Computed values

- hexagonal HfTaNi6 in P-6m2: PET-OMat-S (machine-learned potential) Hill shear modulus 87.51 GPa, Young's modulus (Voigt–Reuss–Hill average) 229.9 GPa, elastic stiffness coefficient c11 338.4 GPa, elastic stiffness coefficient c12 145.6 GPa, elastic stiffness coefficient c13 134.4 GPa, elastic stiffness coefficient c33 345.9 GPa
- tetragonal Cs2K2AuCl3 in P4/mmm: BEEF-vdW Hill shear modulus 6.38 GPa, Young's modulus (Voigt–Reuss–Hill average) 16.32 GPa, maximum zone-centre phonon frequency ω_max of the modelled cell 126.1 cm-1, mixing energy relative to K4AuCl3 and Cs4AuCl3 in the Pm-3m structure 28.97 meV per atom, Poisson's ratio ν_H in the Hill approximation 0.279, polycrystalline longitudinal elastic wave velocity v_l 2.557 km s⁻¹
- rhombohedral Ga2Al3PAs4 in R3m: PET-OMat-S (machine-learned potential) Hill shear modulus 40.90 GPa, Young's modulus (Voigt–Reuss–Hill average) 101.9 GPa, elastic stiffness coefficient c11 128.5 GPa, elastic stiffness coefficient c12 40.17 GPa, elastic stiffness coefficient c13 31.56 GPa, elastic stiffness coefficient c33 136.8 GPa
- rhombohedral Rb3K2AgBi2 in R-3m: revPBE0 Hill shear modulus 5.84 GPa, Young's modulus (Voigt–Reuss–Hill average) 15.10 GPa, elastic stiffness coefficient c11 24.41 GPa, elastic stiffness coefficient c12 9.11 GPa, elastic stiffness coefficient c13 3.28 GPa, elastic stiffness coefficient c33 29.27 GPa
- rhombohedral Hg7S5Te2 in R3m: PBEsol Hill shear modulus 13.79 GPa, Young's modulus (Voigt–Reuss–Hill average) 38.04 GPa, elastic stiffness coefficient c11 75.81 GPa, elastic stiffness coefficient c12 41.91 GPa, elastic stiffness coefficient c13 37.70 GPa, elastic stiffness coefficient c33 85.74 GPa
- tetragonal Ti5MoSb2 in P-4m2: PET-OMat-S (machine-learned potential) Hill shear modulus 48.99 GPa, Young's modulus (Voigt–Reuss–Hill average) 130.4 GPa, elastic stiffness coefficient c11 200.9 GPa, elastic stiffness coefficient c12 97.36 GPa, elastic stiffness coefficient c13 80.02 GPa, elastic stiffness coefficient c33 244.9 GPa
- rhombohedral Mg4ZnO5 in R-3m: rigid-ion Morse (force field) Hill shear modulus 103.0 GPa, Young's modulus (Voigt–Reuss–Hill average) 257.8 GPa, elastic stiffness coefficient c11 312.4 GPa, elastic stiffness coefficient c12 104.8 GPa, elastic stiffness coefficient c13 100.0 GPa, elastic stiffness coefficient c33 317.4 GPa
- tetragonal TaNbCu3Ag3 in P4mm: PET-OMAD-S (machine-learned potential) Hill shear modulus 43.06 GPa, Young's modulus (Voigt–Reuss–Hill average) 118.2 GPa, elastic stiffness coefficient c11 224.4 GPa, elastic stiffness coefficient c12 95.36 GPa, elastic stiffness coefficient c13 146.1 GPa, elastic stiffness coefficient c33 165.4 GPa
- orthorhombic NiCdGa in Amm2: PET-OMat-S (machine-learned potential) Hill shear modulus 37.71 GPa, Young's modulus (Voigt–Reuss–Hill average) 98.66 GPa, Poisson's ratio ν_H in the Hill approximation 0.308, polycrystalline longitudinal elastic wave velocity v_l 4.232 km s⁻¹, polycrystalline shear wave velocity 2.229 km s⁻¹, θ_D from the mean sound velocity 285.4 K
- monoclinic BaCd2Pb3S6 in C2/m: MACE-MPA-0+D3(BJ) (machine-learned potential) Hill shear modulus 21.81 GPa, Young's modulus (Voigt–Reuss–Hill average) 57.40 GPa, Poisson's ratio ν_H in the Hill approximation 0.316, polycrystalline longitudinal elastic wave velocity v_l 3.525 km s⁻¹, polycrystalline shear wave velocity 1.827 km s⁻¹, θ_D from the mean sound velocity 208.5 K
- trigonal MgHg5Se4Te2 in P31m: PET-OMat-S+D3(BJ) (machine-learned potential) Hill shear modulus 11.58 GPa, Young's modulus (Voigt–Reuss–Hill average) 31.95 GPa, elastic stiffness coefficient c11 60.09 GPa, elastic stiffness coefficient c12 40.27 GPa, elastic stiffness coefficient c13 29.87 GPa, elastic stiffness coefficient c33 76.18 GPa
- trigonal HfP2O6F2 in P-3m1: SevenNet-l3i5+D3(BJ) (machine-learned potential) Hill shear modulus 28.47 GPa, Young's modulus (Voigt–Reuss–Hill average) 67.81 GPa, elastic stiffness coefficient c11 158.7 GPa, elastic stiffness coefficient c12 53.75 GPa, elastic stiffness coefficient c13 14.39 GPa, elastic stiffness coefficient c33 17.70 GPa
- BaLa2Se3 in P-3m1: PET-MAD-S 1.6 (machine-learned potential) Hill shear modulus 30.68 GPa, Young's modulus (Voigt–Reuss–Hill average) 79.01 GPa, elastic stiffness coefficient c11 101.7 GPa, elastic stiffness coefficient c12 36.05 GPa, elastic stiffness coefficient c13 46.32 GPa, elastic stiffness coefficient c33 97.50 GPa
- tetragonal Zr2CuZn in P4/mmm: SevenNet-0 (machine-learned potential) (remark: doubtful: it relaxed to a cell whose proportions differ from the given one's by over 8%) Hill shear modulus 18.65 GPa, Young's modulus (Voigt–Reuss–Hill average) 53.05 GPa, elastic stiffness coefficient c11 117.2 GPa, elastic stiffness coefficient c12 108.6 GPa, elastic stiffness coefficient c13 111.8 GPa, elastic stiffness coefficient c33 131.2 GPa
- hexagonal LaNiCuSi in P6_3mc: PET-OMat-S (machine-learned potential) Hill shear modulus 35.49 GPa, Young's modulus (Voigt–Reuss–Hill average) 94.62 GPa, elastic stiffness coefficient c11 174.2 GPa, elastic stiffness coefficient c12 75.01 GPa, elastic stiffness coefficient c13 58.53 GPa, elastic stiffness coefficient c33 130.7 GPa
- orthorhombic SrCaMgPSb in Cmc2_1: PET-MAD-S 1.6 (machine-learned potential) Hill shear modulus 27.12 GPa, Young's modulus (Voigt–Reuss–Hill average) 66.72 GPa, Poisson's ratio ν_H in the Hill approximation 0.230, polycrystalline longitudinal elastic wave velocity v_l 4.666 km s⁻¹, polycrystalline shear wave velocity 2.763 km s⁻¹, θ_D from the mean sound velocity 298.3 K
- monoclinic Al3GaTeSe2S in Pm: PET-MAD-S 1.6+D3(BJ) (machine-learned potential) Hill shear modulus 19.85 GPa, Young's modulus (Voigt–Reuss–Hill average) 49.29 GPa, maximum zone-centre phonon frequency ω_max of the modelled cell 441.7 cm-1, mixing energy relative to Ga4TeSe2S and Al4TeSe2S in the Pm structure -15.85 meV per atom, Poisson's ratio ν_H in the Hill approximation 0.242
- tetragonal ZrIr2Li in P4/mmm: MACE-MPA-0 (machine-learned potential) Hill shear modulus 77.61 GPa, Young's modulus (Voigt–Reuss–Hill average) 201.9 GPa, elastic stiffness coefficient c11 256.9 GPa, elastic stiffness coefficient c12 100.7 GPa, elastic stiffness coefficient c13 144.3 GPa, elastic stiffness coefficient c33 226.3 GPa
- Nb4B2SnSb in P-6m2: SevenNet-l3i5 (machine-learned potential) Hill shear modulus 43.60 GPa, Young's modulus (Voigt–Reuss–Hill average) 118.9 GPa, elastic stiffness coefficient c11 182.1 GPa, elastic stiffness coefficient c12 97.99 GPa, elastic stiffness coefficient c13 137.5 GPa, elastic stiffness coefficient c33 240.4 GPa
- rhombohedral MgPb3SnTe5 in R3m: PET-OMAD-S (machine-learned potential) Hill shear modulus 20.27 GPa, Young's modulus (Voigt–Reuss–Hill average) 52.19 GPa, elastic stiffness coefficient c11 65.51 GPa, elastic stiffness coefficient c12 22.82 GPa, elastic stiffness coefficient c13 33.80 GPa, elastic stiffness coefficient c33 56.15 GPa
- Ta8Al in I4/mmm: PET-OMAD-S (machine-learned potential) Hill shear modulus 37.66 GPa, Young's modulus (Voigt–Reuss–Hill average) 105.5 GPa, elastic stiffness coefficient c11 200.2 GPa, elastic stiffness coefficient c12 177.8 GPa, elastic stiffness coefficient c13 152.7 GPa, elastic stiffness coefficient c33 223.1 GPa
- cubic Ti6PdAg in Pm-3: EAM (force field) Hill shear modulus 15.58 GPa, Young's modulus (Voigt–Reuss–Hill average) 44.52 GPa, elastic stiffness coefficient c11 201.4 GPa, elastic stiffness coefficient c12 55.55 GPa, elastic stiffness coefficient c44 0.88 GPa, Poisson's ratio ν_H in the Hill approximation 0.429
- ZnSnO3 in C2/m: PBEsol Hill shear modulus 47.19 GPa, Young's modulus (Voigt–Reuss–Hill average) 126.2 GPa, Poisson's ratio ν_H in the Hill approximation 0.337, polycrystalline longitudinal elastic wave velocity v_l 5.520 km s⁻¹, polycrystalline shear wave velocity 2.735 km s⁻¹
- trigonal Ga2Al2PBi3 in P3m1: PET-MAD-S 1.6 (machine-learned potential) Hill shear modulus 27.25 GPa, Young's modulus (Voigt–Reuss–Hill average) 69.07 GPa, elastic stiffness coefficient c11 86.84 GPa, elastic stiffness coefficient c12 34.47 GPa, elastic stiffness coefficient c13 24.49 GPa, elastic stiffness coefficient c33 105.0 GPa
- hexagonal MgO in P6_3/m: PBEsol Hill shear modulus 34.38 GPa, Young's modulus (Voigt–Reuss–Hill average) 92.11 GPa, elastic stiffness coefficient c11 127.5 GPa, elastic stiffness coefficient c12 60.08 GPa, elastic stiffness coefficient c13 85.33 GPa; vs measured: MgO (Fm-3m): shear modulus 131 GPa, Young's modulus 310 GPa (ceramic, typical value)
- monoclinic Mg4SSeTe2 in Cm: SevenNet-0 (machine-learned potential) Hill shear modulus 15.48 GPa, Young's modulus (Voigt–Reuss–Hill average) 41.08 GPa, Poisson's ratio ν_H in the Hill approximation 0.327, polycrystalline longitudinal elastic wave velocity v_l 4.285 km s⁻¹, polycrystalline shear wave velocity 2.174 km s⁻¹, θ_D from the mean sound velocity 235.1 K
- tetragonal TiRh2Al3 in P4/mmm: PET-OMat-S (machine-learned potential) Hill shear modulus 83.99 GPa, Young's modulus (Voigt–Reuss–Hill average) 211.6 GPa, elastic stiffness coefficient c11 261.7 GPa, elastic stiffness coefficient c12 81.62 GPa, elastic stiffness coefficient c13 108.5 GPa, elastic stiffness coefficient c33 203.6 GPa
- HfCu6Ga in P4/mmm: PET-OMat-S (machine-learned potential) Hill shear modulus 40.34 GPa, Young's modulus (Voigt–Reuss–Hill average) 109.3 GPa, elastic stiffness coefficient c11 163.6 GPa, elastic stiffness coefficient c12 91.27 GPa, elastic stiffness coefficient c13 117.8 GPa, elastic stiffness coefficient c33 149.5 GPa
- triclinic K6B2Sb2AsP in P1: SevenNet-l3i5 (machine-learned potential) Hill shear modulus 4.38 GPa, Young's modulus (Voigt–Reuss–Hill average) 11.84 GPa, maximum zone-centre phonon frequency ω_max of the modelled cell 979.9 cm-1, mixing energy relative to K6B2AsP3 and K6B2Sb3As in the P1 structure -6.102 meV per atom, Poisson's ratio ν_H in the Hill approximation 0.353, polycrystalline longitudinal elastic wave velocity v_l 2.783 km s⁻¹
- cubic ScHgZnAl in F-43m: PBEsol+SOC Hill shear modulus 10.83 GPa, Young's modulus (Voigt–Reuss–Hill average) 31.22 GPa, elastic stiffness coefficient c11 92.67 GPa, elastic stiffness coefficient c12 87.40 GPa, elastic stiffness coefficient c44 24.86 GPa, Poisson's ratio ν_H in the Hill approximation 0.442
- hexagonal WV2C2Si in P6_3/mmc: PET-OMat-S (machine-learned potential) Hill shear modulus 123.1 GPa, Young's modulus (Voigt–Reuss–Hill average) 311.1 GPa, elastic stiffness coefficient c11 364.6 GPa, elastic stiffness coefficient c12 121.3 GPa, elastic stiffness coefficient c13 165.9 GPa, elastic stiffness coefficient c33 337.8 GPa
- BeOsGe in I4mm: PET-OMat-S (machine-learned potential) Hill shear modulus 139.6 GPa, Young's modulus (Voigt–Reuss–Hill average) 342.7 GPa, elastic stiffness coefficient c11 362.8 GPa, elastic stiffness coefficient c12 121.2 GPa, elastic stiffness coefficient c13 126.6 GPa, elastic stiffness coefficient c33 415.5 GPa